DFT results

Crystal & Method & Remark & top zone-centre optical mode [cm-1] & lab value \\
\hline
B20 cobalt monosilicide & GFN1-xTB (tight binding) & without LO-TO splitting & 411 & highest zone-centre phonon = 423.4 cm⁻¹ (B20 cubic, single crystal, 40 K, inelastic neutron scattering) \\